DFT (LDA) run on Zn2AsBr (R3m), +2.25% uniaxial strain along [11-20] finished: energy relative to the unstrained cell = 2.170 meV/atom, uniaxial stress, positive in tension = 1.389 GPa
WC run on lithium iodide (P6₃/mmc, #194) finished: electron effective mass = 0.28 m_e
PBE+D3(BJ) run on CaMgCl₄ (C2/m, #12), -1% uniaxial strain along [010] finished: energy relative to the unstrained cell = 0.387 meV/atom, uniaxial stress, positive in tension = -0.502 GPa
PET-MAD-S 1.6 (machine-learned potential) run on K₂PdC₂ (P3̄m1, #164) (remark: without LO-TO splitting) finished: highest zone-center phonon = 1820 cm-1 [lab value: highest zone-centre phonon = 1850 cm⁻¹ (powder, Raman)]
DFT-r2SCAN run on ZnBiS (Pnma, #62) finished: formation energy = -0.33 eV/atom
DFT-PBEsol run on CuBSe₂ (P3m1, #156) (remark: doubtful: it includes the strain energy of another functional's geometry) finished: formation energy = 0.09 eV/atom
r2SCAN+rVV10 run on WIrO4 (P-6m2) (remark: doubtful: it includes the strain energy of another functional's geometry) finished: formation energy = -0.90 eV/atom
DFT-PBE run on ordered ReSe₁.₅S₀.₅, 2D slab, +0.75% biaxial strain in its plane (remark: doubtful) finished: ionization potential = 5.31 eV
DFT (LDA) run on spinel mercury chromium sulfide finished: magnetic moment = 0.85 μB/atom [lab value: saturation moment per atom = 0.8571 μB (2 K, SQUID magnetometry)]
DFT-PBE run on vacancy-ordered double perovskite Rb2TeCl6 (Fm-3m), -2.4% biaxial strain in the (001) plane finished: volume = 31.7 Å³/atom [lab value: unstrained Rb2TeCl6 (Fm-3m): volume = 29.77 Å³/atom (diffraction)]
DFT-r2SCAN run on NbVO₄ (I4₁md, #109), on the lattice of TiVO4 finished: density of states within about 0.4 eV of the Fermi level = 0.251 states/eV per atom, spin polarisation near the Fermi level = 90.30 %, largest spin moment on one atom = 1.666 μB
DFT-PBEsol run on potassium tetrafluorogallate (I4̄m2, #119) finished: formation energy = -2.71 eV/atom